First-principles data

Compound, Space group, System, Functional, Remark, Result, experiment
TaVN2, P-6m2, "(11-20) surface, 8.6 Å film", PBE, -, density of states within about 0.2 eV of the Fermi level 0.651 states/eV per atom, -
LaBiO2I2, No. 99, "nanosheet, 1-layer", PBE+D3(BJ), doubtful, electron affinity 4.70 eV, -
scheelite SrWO4, I41/a, "V substituting for W, 1 in 4", PBEsol, doubtful: it relaxed to a cell whose proportions differ from the given one's by over 8%, net spin moment of the cell 1 μB; largest spin moment on one atom 0.176 μB, -
NaScN2I2, No. 127, -, PBEsol, -, density of states within about 0.4 eV of the Fermi level 0.371 states/eV per atom, -
Pd3Li intermetallic, No. 221, -, PBE, -, lattice constant a 3.879 Å; density 9.279 g/cm³; mean distance to the nearest neighbour 2.743 Å; shortest distance between two atoms 2.743 Å, -
NbSe2, P63/mmc, "sheet, 1 layer", PBE, doubtful: it includes the strain energy of another functional's geometry, energy of formation -0.85 eV/atom, -
Al2Ga2PSb3, No. 38, -, LDA, -, volume 25.9 Å³/atom, -
Ti2SiGe, No. 12, "(010)-oriented surface, film 7.3 angstroms in thickness", r2SCAN+SOC, -, density of states within about 0.2 eV of the Fermi level 0.679 states/eV per atom, -
Re2RuPtSi2, Pmn21, "neutral Si vacancy (next to 3 Pt, 5 Re and 1 Ru), 24-atom cell, from the pure elements", PBEsol, -, defect formation energy 2.74 eV, -
ScGaAlN3 (scandium gallium aluminum nitride), No. 107, "point defect Hg(Al), -2% biaxial strain in the (001) plane, 1/5 doping", PBE, doubtful: it includes the strain energy of another functional's geometry, substitution energy 6.80 eV, -
V3MoO8 (vanadium molybdenum oxide), No. 71, -, LDA, -, density of states within about 0.4 eV of the Fermi level 0.666 states/eV per atom; largest spin moment on one atom 0.000 μB, -
CsKF2, P4/mmm, -, PET-MAD-S 1.6+D3(BJ) (machine-learned potential), -, elastic constant C44 1.89 GPa; Poisson's ratio (Hill average) 0.366; longitudinal speed of sound in a polycrystal 3.123 km/s; transverse speed of sound in a polycrystal 1.434 km/s; elastic Debye temperature 168.7 K, -
Ga3AlAs4 (gallium aluminum arsenide), No. 156, "(11-20)-oriented surface, film 8.0 angstroms in thickness", WC, -, ionization energy 5.24 eV, -
ScTaRu2 intermetallic, No. 225, "(110)-oriented surface, film 4.4 angstroms in thickness", LDA, -, calculated band gap 0.00 eV, -
HfZr2TiSi8, Cm, "neutral Ti-on-Zr antisite, 24-atom cell", PBE, -, mean outward shift of the defect site's first shell of neighbours -0.045 Å; largest shift of a host atom 0.067 Å, -
In2NP, No. 160, -, PBE+D3, doubtful, density of states within about 0.4 eV of the Fermi level 0.099 states/eV per atom, -
NiPt intermetallic, No. 187, "(11-20)-oriented surface, film 5.4 angstroms in thickness", AM05, -, calculated band gap 0.00 eV, "bulk Pt0.5Ni0.5 (alloy, disordered fcc, Fm-3m): band gap = 0 eV (a metal, no gap)"
full-Heusler Co2CrSi, -, "point defect Ga(Si), 1 out of 8", PBE, -, density of states within about 0.4 eV of the Fermi level 0.637 states/eV per atom; net spin moment of the cell 31 μB; largest spin moment on one atom 1.931 μB, -
In3Ga2As3Sb2, No. 160, -, PBEsol, without LO-TO splitting, top optical phonon 243 cm-1, -
NaScAg2As2 (sodium scandium silver arsenide), No. 189, -, PET-MAD-S 1.6 (machine-learned potential), -, elastic constant C44 27.98 GPa; Poisson's ratio (Hill average) 0.287; longitudinal speed of sound in a polycrystal 4.082 km/s; transverse speed of sound in a polycrystal 2.231 km/s; elastic Debye temperature 274.0 K, -
TaAsO, No. 14, "(010)-oriented surface, film 11.3 angstroms in thickness", PBEsol, -, work function 4.56 eV, -
PdSbSe, P213, -, PBEsol, -, volume 21.0 Å³/atom, volume = 21.08 Å³/atom (diffraction)
ZrTiN2, Cmmm, "Sn substituting for Ti (site 2 of 2), 12.5% Sn", rSCAN, -, density of states within about 0.4 eV of the Fermi level 0.384 states/eV per atom, -
layered LiCoO2, No. 166, "(11-20)-oriented surface, film 8.4 angstroms in thickness", PBE, -, work function 4.27 eV, LiCoO2 (R-3m): work function = 4.36 eV (p-type)
ferroelectric NaNO2, -, "(010)-oriented surface, film 5.4 angstroms in thickness", LDA, -, electron affinity 4.09 eV, -
Ti4VCN4, No. 160, "point defect O(N) (site 3 of 4), O doping level: 25%", PBE, -, lattice constant a 3.013 Å; lattice constant c 37.13 Å; mean distance from the doped site to its 6 nearest neighbours 2.224 Å; change in volume per atom 2.152 %, -
In5Al3P2Sb6, No. 6, "neutral point defect F(i), 32-atom simulation cell, with respect to the elemental phases", SevenNet-l3i5 (machine-learned potential), -, defect formation energy -2.86 eV, -
TiMo2PtS8, P3m1, "neutral S vacancy (site 6 of 8), 36-atom cell", GFN1-xTB (tight binding), doubtful: it relaxed to a cell whose proportions differ from the given one's by over 8%, density of states within about 0.4 eV of the Fermi level 0.579 states/eV per atom, -
Rb3Cr2Cl9, P63/mmc, "W substituting for Cr, 1 in 4", PET-OMat-S (machine-learned potential), -, substitution energy 2.03 eV, -
AlB2-type VB2, No. 191, -, AM05, -, density of states within about 0.4 eV of the Fermi level 0.394 states/eV per atom, -
Ga5N2As3, No. 8, -, PBEsol, -, calculated gap between filled and empty levels 0.000 eV, -
InGaAl2O6 (indium gallium aluminum oxide), No. 146, -, SevenNet-l3i5+D3(BJ) (machine-learned potential), -, shear modulus (Hill average) 103.7 GPa; Young's modulus (Hill average) 265.2 GPa; highest zone-centre vibration of the computed cell 698.8 cm⁻¹; energy of mixing from GaAlO3 and InAlO3 in the R3c structure 16.11 meV/atom; Poisson's ratio (Hill average) 0.279; longitudinal speed of sound in a polycrystal 7.734 km/s, -